r2SCANh gives brucite (magnesium dihydroxide) a polycrystalline shear modulus G of 42.1 GPa, an aggregate Young's modulus of 101 GPa, an effective isotropic Poisson ratio of 0.194, a C11 of 175 GPa, a C12 of 49.6 GPa and a C13 of 13.5 GPa. As measured, it has a shear modulus of 33.4 GPa (Brillouin elastic constants), a C11 of 156.7 GPa (brucite, trigonal, single crystal, 300 K, Brillouin scattering), a C12 of 44.4 GPa (brucite (CdI2-type, trigonal), single crystal, 300 K, Brillouin spectroscopy) and a C13 of 12 GPa (brucite, trigonal, single crystal, 300 K, Brillouin scattering). r2SCAN+D3 predicts that sodium bromate (P213) has a static dielectric constant ε0 of 5.8. As measured, it has a static permittivity of 5.7 (298 K, at 1 kHz, constant stress). r2SCAN+D4 predicts that ErFeO3 (Pnma) (remark: in its own antiferromagnetic order; 4f moments left out) has a magnetic moment per atom of 0.00 μB per atom. revPBE predicts that Ni2HfGa (Fm-3m) has an E_f of -0.53 eV atom⁻¹. LAK gives B6P (R-3m) a mean atomic volume of 8.8 Å^3/atom. r2SCAN predicts that α-bismuth tantalate (using r2SCAN+D4 cell and atomic positions) (remark: of the electrons alone, at long wavelengths) has a n of 2.32 and a linear birefringence of 0.0677. PBE predicts that KAg2SbS4 (I-42m) has a lattice parameter along the a axis of 6.784 Å and a lattice parameter c of 9.256 Å. In the lab, it shows a = 6.886, c = 8.438 Å (crystal structure determination). PBE+D3 predicts that beta-sodium ferrite has a lattice parameter along the a axis of 5.668 Å, a unit-cell parameter b of 7.029 Å and a lattice parameter c of 5.404 Å. In the lab, it shows a = 5.672, b = 7.136, c = 5.377 Å (diffraction, on the paper's own axes). PBE gives L12 Fe3Pt an E_f of -0.07 eV atom⁻¹. SCAN predicts that thorium(IV) nitride (R-3m) has an E_f of -1.80 eV atom⁻¹. In experiments on it, the formation enthalpy is -1300 kJ/mol, or -1.93 eV/atom (298 K). r2SCANh gives MgTe2O5 (Pbcn) an electronic dielectric constant of 3.95. HSE06 gives jeppeite (potassium hexatitanate) (at the r2SCAN geometry) a calculated Eg^dir of 4.56 eV. In experiments on K2Ti6O13 (C2/m), the band gap is 3.5 eV (powder). MS2 gives fcc Ca (Fm-3m) a compressional wave velocity vp of 4.52 km/s, a shear wave velocity of 2.55 km/s and a T_Debye of 231 K. Experiment gives it a longitudinal speed of sound of 4.39 km/s, a transverse speed of sound of 2.49 km/s and a Debye temperature of 230 K (compiled low-temperature limit). PBEsol gives η′-Cu6Sn5 an E_f of -0.04 eV atom⁻¹. In the lab, it shows a formation enthalpy of -77.4 kJ/mol (η', 298 K). r2SCANh gives rutile MgF2 (P42/mnm) (on the r2SCAN structure) a calculated Eg^dir of 9.16 eV. As measured, it has a band gap of 12.4 eV (reflectance). HSE06 gives RbCu2VS4 (Ama2) a mean atomic volume of 23.8 Å^3/atom. Experiment gives it a volume of 22.71 Å³/atom (293 K, diffraction). HSE06 predicts that antiferroelectric orthorhombic lead hafnate has a static dielectric constant ε0 of 100.0. Experimentally, it has a static permittivity of 90 (powder). HSE06 predicts that Ti2AlN (P63/mmc) has a T_Debye of 779 K. As measured, it has a Debye temperature of 600 K (211 MAX phase, diffraction). CAM-B3LYP gives paramelaconite (Cu4O3) (at the r2SCAN geometry) a calculated Eg^dir of 5.70 eV. Experiment gives Cu4O3 (tetragonal paramelaconite, I41/amd) a smallest direct gap of 1.65 eV (film, UV-vis transmittance and reflectance). RPBE gives cubic SrTiO3 (Pm-3m) (remark: the highest polar mode's) a Γ-point TO mode frequency of 490 cm⁻¹. MS2 predicts that Pb2VO2(SeO3)2Cl (P21) has a mean atomic volume of 15.8 Å^3/atom. In the lab, Pb2VO2(SeO3)2Cl (P21) shows a volume of 15.75 Å³/atom (293 K, diffraction). LDA predicts that full-Heusler LiPd2Ge has a mean atomic volume of 13.0 Å^3/atom. BEEF-vdW, with its ensemble's spread predicts that vysotskite (palladium(II) sulfide) has an E_f of -0.34 eV atom⁻¹. In experiments on PdS (P42/m), the formation enthalpy is -75 kJ/mol. r2SCAN+D3 gives rock-salt barium selenide (Fm-3m) a mean atomic volume of 36.1 Å^3/atom. When it is measured, the volume is 35.94 Å³/atom (diffraction). DD-RSH-CAM with spin-orbit coupling gives Rb3Ta2AsS11 (Cc) (geometry optimized at the r²SCAN+rVV10 level) a calculated bandgap energy of 3.44 eV. When it is measured, the optical gap is 2.21 eV (powder, electronic absorption spectroscopy). PBE predicts that rubidium titanyl arsenate (Pna21) has a calculated Eg^dir of 3.19 eV. vdW-DF-cx predicts that uranium tetraboride (P4/mbm) has a mean atomic volume of 9.7 Å^3/atom. Experimentally, UB4 (P4/mbm) has a volume of 9.97 Å³/atom (diffraction). HSEsol predicts that double perovskite barium gadolinium niobate (I4/m) has a calculated Eg^dir of 4.61 eV. r2SCANh predicts that delta-TiH2 (Fm-3m) has a lattice parameter along the a axis of 4.391 Å. As measured, TiH2 (Fm-3m) has a = 4.43 Å (δ hydride, face-centered cubic, stoichiometry close to TiH2). PBE+D3 predicts that ceria (cerium(IV) oxide) has a static dielectric constant ε0 of 29.8. Experiment gives it a static permittivity of 21.2 (293 K, at 0.5 to 1.5 MHz). an optimally tuned hybrid with spin-orbit coupling gives CABB (Fm-3m) (geometry optimized at the r²SCAN+rVV10 level) a calculated Eg^dir of 3.22 eV. Experimentally, Cs2AgBiBr6 (Fm-3m) has a smallest direct gap of 2.5 eV (film, optical absorption). PBE+D3 gives monazite-type lead chromate (remark: D3 may have made this false) a calculated bandgap energy of 1.83 eV. In experiments on it, the band gap is 2.3 eV (monazite, monoclinic P21/n, optical absorption).